First-principles data

According to DFT (r2SCAN), cadmium(II) oxide (CdO) (No. 129) has a calculated VBM–CBM gap of 0.00 eV. In the lab, CdO (Fm-3m) shows an optical gap of 2.3 eV (undoped). At the DFT (PBE) level, MnNbAs<sub>2</sub> (No. 164) ((0001)-plane biaxial strain: +2%) (remark: doubtful: it relaxed to a cell whose proportions differ from the given one's by over 8%) shows a calculated VBM–CBM gap of 0.00 eV. At the HSE06@PBE level, LaLuS<sub>3</sub> (No. 12) shows a calculated VBM–CBM gap of 2.92 eV. At the HSE06@PBE level, Cd<sub>2</sub>SeTe (No. 115) (-2.4% biaxial strain in (001), no Poisson relaxation) shows a calculated VBM–CBM gap of 1.29 eV. According to HSE06@PBE, NaBiSe<sub>2</sub> (No. 166) has a calculated VBM–CBM gap of 1.64 eV. According to DFT (PBE), HfTi<sub>6</sub>N<sub>7</sub> (No. 12) (-2.4% [001] uniaxial strain, lateral dimensions fixed) has a calculated VBM–CBM gap of 0.00 eV. At the DFT (PBE) level, Hf<sub>4</sub>MoN<sub>5</sub> (No. 166) shows a calculated VBM–CBM gap of 0.00 eV. According to PBE+D3(BJ), SnZnO2 (P4mm) has a calculated VBM–CBM gap of 1.46 eV. At the HSEsol level, KBiNb<sub>2</sub>O<sub>6</sub> (No. 225) shows a calculated VBM–CBM gap of 0.00 eV. At the LAK level, rutile NbO2 (P42/mnm) shows a calculated VBM–CBM gap of 0.00 eV. In experiments on NbO2 (I41/a), the band gap is 0.88 eV. According to PBE0@PBE, SnGeN<sub>2</sub> (No. 46) ((001)-plane biaxial strain: -1%) has a calculated VBM–CBM gap of 1.88 eV. According to DFT (PBEsol), Li<sub>2</sub>NbBiO<sub>6</sub> (No. 148) ((0001)-plane biaxial strain: +3%) has a calculated VBM–CBM gap of 1.06 eV. According to B3PW91, WMoS2Se2 (P-6m2) (+2% biaxial strain in the (0001) plane) has a calculated VBM–CBM gap of 0.99 eV. In experiments on WMoS2Se2 (alloy, P63/mmc), the optical gap is 1.74 eV (nanostructure, UV-Vis absorbance). According to DFT (PBE), ZnHgSSe (No. 160) ((0001)-plane biaxial strain: -0.5%) has a calculated VBM–CBM gap of 0.28 eV. According to HSE06@PBE, InGaN<sub>2</sub> (No. 156) (+2.4% [0001] uniaxial strain, lateral dimensions fixed) has a calculated VBM–CBM gap of 1.14 eV. Experimentally, In0.5Ga0.5N (alloy, wurtzite, P63mc) has a band gap of 1.75 eV (film, 295 K, optical absorption). At the GW (G₀W₀@PBE) level, Rb<sub>3</sub>Bi (No. 225) (under an applied pressure of 2 GPa) shows a calculated VBM–CBM gap of 1.12 eV.